DFT results

Compound, Symmetry, System, Method, Atomic volume [Å³/atom], experiment
ZrTaNiSi3, #38, -, DFT (PBEsol), 15.2, -
CdHg2Zn2Se5, #160, -, Stillinger-Weber (force field), 25.7, -
Ta3Mo3Al2C4, P-3m1, -, SOGGA, 12.6, -
Ga5PAsSb3, #160, -, r2SCAN0+SOC, 25.4, -
rock-salt NbC, Fm-3m, +2% biaxial strain in the (110) plane, r2SCAN+D3(BJ), 11.4, unstrained NbC (Fm-3m): volume 11.16 Å³/atom (diffraction)
MgPtPdSi, #47, -, DFT (PBEsol), 14.3, -
VTa4TiC6, P-3m1, -, HISS, 10.4, -
NiAs-type niobium(II) sulfide, -, ε_biax = -3% in the (10-10) plane, HISS, 14.7, unstrained NbS (P63/mmc): volume 15.42 Å³/atom (diffraction)